1. IrCoGeSi (space group No. 4): SevenNet-l3i5 (machine-learned potential) E_form -0.4 eV atom⁻¹
2. Cd4Te3S (space group No. 221): PET-OMat-S (machine-learned potential) E_form -0.3 eV atom⁻¹
3. InGaSeTe (space group No. 160): LAK (remark: doubtful: it includes the strain energy of another functional's geometry) E_form -0.5 eV atom⁻¹
4. ZrSn3Se8 (space group No. 164), atomically thin sheet, 1L: PBE+D3(BJ) E_form -0.5 eV atom⁻¹
5. C40 VSi2 (space group No. 181): MACE-MPA-0 (machine-learned potential) E_form -0.5 eV atom⁻¹ [lab value: formation enthalpy = -125.52 kJ/mol (298 K)]
6. InAlPSb (space group No. 156): PET-OMAD-S (machine-learned potential) E_form -0.2 eV atom⁻¹
7. NbWS4 (space group No. 6), atomically thin sheet, 1L: PBE+D3(BJ) E_form -0.9 eV atom⁻¹
8. In3PAsSb (space group Cm): r2SCAN E_form -0.3 eV atom⁻¹
9. LiYGa4 (space group P-6m2): PBE E_form -0.5 eV atom⁻¹
10. Sn3Si4Ge7 (space group Cm): PBE (remark: doubtful: it includes the strain energy of another functional's geometry) E_form 0.1 eV atom⁻¹
11. Si5C4Ge (space group No. 8): r2SCAN E_form 0.0 eV atom⁻¹
12. CsCl-type RuSi (space group Pm-3m): PET-OMat-S (machine-learned potential) E_form -0.6 eV atom⁻¹ [lab value: RuSi (phase not stated): formation enthalpy = -84.098 kJ/mol, or -0.43581 eV/atom]
13. CuPt-ordered InAlP2 (space group No. 160): PBE E_form -0.4 eV atom⁻¹
14. HfZrTiWSi8 (space group No. 3): PET-MAD-S 1.6 (machine-learned potential) E_form -0.4 eV atom⁻¹
15. AlIn3C2O2 (space group No. 156): SevenNet-0 (machine-learned potential) E_form -0.3 eV atom⁻¹
16. WMo2Si6 (space group No. 21): PBEsol E_form -0.5 eV atom⁻¹
17. Si3Ge3N8 (space group No. 6): PBEsol E_form -0.7 eV atom⁻¹
18. Bi4Sb2Te9 (space group No. 12): PBE+D3(BJ) E_form -0.2 eV atom⁻¹
19. CoCl3 (space group No. 193): PET-OMat-S (machine-learned potential) (remark: doubtful: it includes the strain energy of another functional's geometry) E_form -0.8 eV atom⁻¹
20. Sc3InN4 (space group P21/m): PBE E_form -1.3 eV atom⁻¹
21. Mg3P2 (space group P-3m1): PBE (remark: doubtful: it includes the strain energy of another functional's geometry) E_form -0.7 eV atom⁻¹ [lab value: Mg3P2 (cubic, Ia-3): formation enthalpy = -466 kJ/mol]
22. Sn2GeSb6Te12, atomically thin sheet: PBE E_form -0.1 eV atom⁻¹
23. Zr2NbC2N (space group P-3m1): PBEsol E_form -1.2 eV atom⁻¹
24. GaAl2P2As (space group No. 8): PBEsol E_form -0.5 eV atom⁻¹
25. Sb4SeTe5 (space group No. 10): PBE+D3(BJ) E_form -0.2 eV atom⁻¹
26. PtAg2Au3 (space group No. 99): WC (remark: doubtful: it includes the strain energy of another functional's geometry) E_form 0.0 eV atom⁻¹
27. Al2PAs (space group No. 115): LDA (remark: doubtful: it includes the strain energy of another functional's geometry) E_form -0.5 eV atom⁻¹
28. Be10ZnCdO12 (space group No. 1): MACE-MPA-0 (machine-learned potential) E_form -2.5 eV atom⁻¹
29. Ta3Nb3P2N4 (space group No. 1): LDA (remark: doubtful: it includes the strain energy of another functional's geometry) E_form -1.1 eV atom⁻¹
30. Y2Sc2InN5 (space group No. 12): PET-OMat-S (machine-learned potential) E_form -1.4 eV atom⁻¹
31. alpha-SnS (space group No. 62): r2SCAN+rVV10 E_form -0.6 eV atom⁻¹ [lab value: formation enthalpy = -100 kJ/mol]
32. alpha-cristobalite SiO2 (space group No. 92): LDA E_form -3.0 eV atom⁻¹ [lab value: formation enthalpy = -909.5 kJ/mol (α-cristobalite, 298 K)]